DFT results

We ran v2-sregTM on a neutral Ce-on-Rh antisite (next to 3 Ce and 6 Pb) in CeRhPb (P-62m) (27-atom cell) and found that its cell spin magnetic moment is 2.581 Bohr magnetons and its highest spin magnetic moment among all atomic sites is 0.576 Bohr magnetons.
We ran DFT-HSE06 on a phosphorus atom occupying a nitrogen lattice site (PN) (next to 2 Ga and 2 In) in Ga4 In1 N5 (No. 44) (1 out of 15) and found that its ΔE_sub is 1.72 eV.
When the (110) face of Fe2 Mn1 Ni2 Pd1 (No. 123) (7.4-Å-thick slab) is calculated with DFT-HSE06, the electron work function is 4.48 eV.
We ran DFT-HSE06 on the (100) face of Hf1 Nb1 Sn1 (No. 139) (8.0-Å-thick slab) and found that its electron work function is 4.38 eV.
We ran r2SCAN+D3(BJ) on a two-dimensional (2D) nanosheet of Mn1 Ru1 Se2 (No. 115) (4-layer-thick film) (remark: doubtful) and found that its density of electronic states g(E) within roughly 0.2 eV on either side of the Fermi level is 0.449 states/eV per atom, its spin polarization near E_F is 19.13 % and its highest spin magnetic moment among all atomic sites is 3.401 Bohr magnetons.
We ran DFT-PBEsol on Fe5CoPtNi5 (Cm) and found that its average bond length from Pt to its 12 closest atoms is 2.553 Å and its average bond length from Co to its 12 closest atoms is 2.518 Å.
When a silicon atom occupying an arsenic lattice site (SiAs) in As2 Ca1 Rb2 Sr1 (No. 115) (1 out of 8) is calculated with AM05 (remark: doubtful), the theoretical largest energy gap near the Fermi level is 0.521 eV.
When a neutral aluminum monovacancy (VAl) in Al1 Hf1 Pt1 (No. 157) (27-atom supercell, elemental reference states) is calculated with SCAN+rVV10 (remark: doubtful: it includes the strain energy of another functional's geometry), the formation enthalpy is 3.02 eV.
When Cd1 Cr2 O6 Sn1 (No. 146) is calculated with DSH, the theoretical largest energy gap near the Fermi level is 4.266 eV, the theoretical E_LUMO − E_HOMO is 4.266 eV and the highest spin magnetic moment among all atomic sites is 2.956 Bohr magnetons.
When a neutral niobium monovacancy (VNb) (site 5 of 6) in C4 Mo1 Nb6 Ta1 (No. 156) (48-atom supercell, elemental reference states) is calculated with DFT-PBEsol, the formation enthalpy is 4.96 eV.
When Nb2TiVO8 (Imm2) is calculated with DFT-r2SCAN, the density of electronic states g(E) within roughly 0.4 eV on either side of the Fermi level is 0.336 states/eV per atom, the spin polarization near E_F is 70.37 % and the highest spin magnetic moment among all atomic sites is 1.867 Bohr magnetons.
We ran MS-PBEl on Al8 Hf1 Sc3 (No. 8) and found that its density of electronic states g(E) within roughly 0.4 eV on either side of the Fermi level is 0.457 states/eV per atom.
We ran HSE03 on the (101) face of Ca1 La4 Mg5 (No. 123) (15.4-Å-thick slab) and found that its theoretical E_g is 0.00 eV.
We ran DFT-PBEsol on the (010) face of Cs2 H1 Pb1 Sb1 (No. 11) (9.3-Å-thick slab) and found that its E_vac − E_VBM is 2.73 eV.
We ran DFT-PBEsol on the neutral lanthanum self-interstitial (La(i)) in Ir3 La8 Se1 Te4 (No. 166) (32-atom supercell, elemental reference states) and found that its formation enthalpy is 2.54 eV.
We ran r2SCAN+SOC on the (001) surface of Ca5Pt2 (C2/c) (3.7 Å film) (remark: doubtful: it includes the strain energy of another functional's geometry) and found that its E_surf is 0.72 J m-2.
We ran DFT-HSE06 on a tin atom occupying a vanadium lattice site (Sn(V)) in C1 N5 Ta5 V1 (No. 156) (1 out of 4) (remark: doubtful: it includes the strain energy of another functional's geometry) and found that its ΔE_sub is 5.86 eV.
We ran DFT-HSE06 on Co1 Ni3 Ti4 (No. 38) (remark: doubtful: it includes the strain energy of another functional's geometry) and found that its mixing energy relative to TiCo and TiNi in the Cmcm structure is 16.94 meV per atom.
When Mo1 Rb3 Se4 (No. 217) is calculated with DFT-r2SCAN, the highest spin magnetic moment among all atomic sites is 0.845 Bohr magnetons.
When undoped PbSe0.5Te0.5 (alloy, Fm-3m) is measured, the band gap is 0.3 eV (300 K, optical gap). When Al substituting for Pb (site 2 of 2) in Pb2SeTe (C2/m) (1 in 18) is calculated with DFT (LDA) (remark: doubtful: the cells may differ in a second way, such as a distortion that only some of them made, so their differences needn't come from the stated change), the theoretical largest energy gap near the Fermi level is 0.679 eV.
When the (110) surface of La2H5 (I41/amd) (9.7 Å film) is calculated with DFT-HSE06, the density of electronic states g(E) within roughly 0.2 eV on either side of the Fermi level is 0.173 states/eV per atom.
When Cu3 Ge4 In1 Sr2 (No. 115) is calculated with r2SCAN+SOC, the density of electronic states g(E) within roughly 0.4 eV on either side of the Fermi level is 0.305 states/eV per atom.
We ran DFT-r2SCAN on Al4 Rh3 (No. 166) and found that its cell length a is 4.187 Å and its lattice parameter c is 20.21 Å.
When the neutral copper interstitial (Cu(i)) in O8 P2 Sn1 Sr1 (No. 147) (36-atom supercell, elemental reference states) is calculated with DFT-PBEsol, the formation enthalpy is 3.08 eV.